Computed values

Q: What does HSE06@PBE give for rhombohedral KNbO₃?
A: The calculated band gap is 3.99 eV.

Q: What does DFT-PBE give for a 2D form of CdTiCl₆ (biaxially strained in plane by +1.6%)?
A: The calculated smallest direct gap is 2.092 eV.

Experiment gives Si0.5Ge0.5 (diamond-type random alloy, Fd-3m) a highest zone-centre phonon of 490 cm⁻¹ (film, 300 K, Raman scattering).
Q: What does DFT (LDA) give for SiGe in R-3m (remark: without LO-TO splitting)?
A: The top optical phonon is 493 cm-1.

Task: estimate the WC result for Sr₃HfTiO₇ in No. 107.
Answer: hole mass (harmonic mean over directions) 1.387 m_e

As measured, Ge (Fd-3m) has a shear modulus of 54.8 GPa, a Young's modulus of 128 GPa, a C11 of 128.9 GPa (cubic, single crystal), a C12 of 48.3 GPa (diamond, 300 K), a C44 of 66.66 GPa (single crystal, 298 K) and a Poisson's ratio of 0.278 (diamond cubic, 125 to 375 K).
Task: estimate the DFT-PBE result for diamond-cubic Ge in Fd-3m.
Answer: shear modulus (Hill average) 44.21 GPa, Young's modulus (Hill average) 106.5 GPa, elastic constant C11 104.5 GPa, elastic constant C12 37.86 GPa, elastic constant C44 53.40 GPa and Poisson's ratio (Hill average) 0.205

Task: estimate the DFT-PBEsol result for K2NiF4-type Sr₂HfO₄ (remark: without LO-TO splitting).
Answer: top optical phonon 624 cm-1

Task: estimate the PET-OMat-S (machine-learned potential) result for wurtzite BSb.
Answer: energy of formation 0.39 eV/atom

As measured, TaN (P6/mmm) has a volume of 11.28 Å³/atom (diffraction).
Task: estimate the DFT-PBEsol result for TaN in No. 186.
Answer: volume 12.8 Å³/atom

Task: estimate the DFT-PBEsol result for LuYAl₂O₆ in No. 123 (at 4.5 gigapascals).
Answer: calculated band gap 2.92 eV

Task: estimate the PBE+D3(BJ) result for CuGaBr₄ in No. 12 (+0.5% uniaxial strain parallel to [010]) (remark: doubtful).
Answer: volume 24.7 Å³/atom

Task: estimate the PBE+D3(BJ) result for Li₂P₃ in No. 12.
Answer: shortest distance from Li to its first shell of neighbours 2.334 Å and longest distance from Li to its first shell of neighbours 2.550 Å

Q: What does DFT-r2SCAN give for ordered Ge₀.₅Si₀.₅C in No. 160?
A: The hole mass (harmonic mean over directions) is 0.407 m_e.

In the lab, Bi2Te3 (R-3m) shows a smallest direct gap of 0.18 eV.
Task: estimate the r2SCAN+rVV10 result for Bi₂Te₃ in No. 166.
Answer: calculated smallest direct gap 0.434 eV

Q: What does DFT-PBE give for KBiHf₂O₆ in No. 12 (remark: without LO-TO splitting)?
A: The top optical phonon is 745 cm-1.

Task: estimate the PBE+D3(BJ) result for BiSb₃Te₆ in No. 160 ((0001) plane strained biaxially by -0.5%).
Answer: strain normal to the (0001) plane 0.542 %

Task: estimate the PET-OMat-S (machine-learned potential) result for Pd₅PtGeSi₂ in No. 38.
Answer: energy of formation -0.62 eV/atom

Task: estimate the DFT-PBEsol result for CSi₅ in No. 156.
Answer: density 2.539 g/cm³, mean distance to the nearest neighbour 2.127 Å, lattice constant a 3.573 Å, lattice constant c 9.018 Å and mean distance from the C site to its 4 nearest neighbours 2.077 Å

Task: estimate the DFT-PBE result for CoPtAl₂ in No. 156.
Answer: net moment 0.31 μB/atom

Q: What does DFT (LDA) give for Hf₃VN₄ in No. 44?
A: The volume is 10.4 Å³/atom.

Task: estimate the DFT-PBEsol result for a 2D form of ZrVSe₂Te₂ (biaxially strained in plane by +1.6%).
Answer: mean distance to the nearest neighbour 2.612 Å, height between the outermost atoms 3.389 Å, shortest distance from Te to its first shell of neighbours 2.747 Å and longest distance from Te to its first shell of neighbours 2.901 Å

Q: What does DFT-PBEsol give for MgSnN2 in P3m1 (at 20 GPa)?
A: The lowest optical phonon at the zone centre (negative if imaginary) is 110.0 cm⁻¹.

As measured, LiNbO3 (R3c) has a volume of 10.61 Å³/atom (293 K, diffraction).
Q: What does DFT-r2SCAN give for LiNbO₃ in No. 12?
A: The volume is 12.1 Å³/atom.

Task: estimate the DFT-PBEsol result for Rb₂InCuCl₆ in No. 225 ((001) plane strained biaxially by -2.4%).
Answer: density of states within about 0.2 eV of the Fermi level 0.086 states/eV per atom, energy relative to the unstrained cell 4.869 meV/atom and mean in-plane stress, positive in tension -1.490 GPa

Task: estimate the vdW-DF result for Ni₂In in No. 194 (in the unit cell of Cu₂In).
Answer: density of states within about 0.2 eV of the Fermi level 0.798 states/eV per atom and largest spin moment on one atom 0.000 μB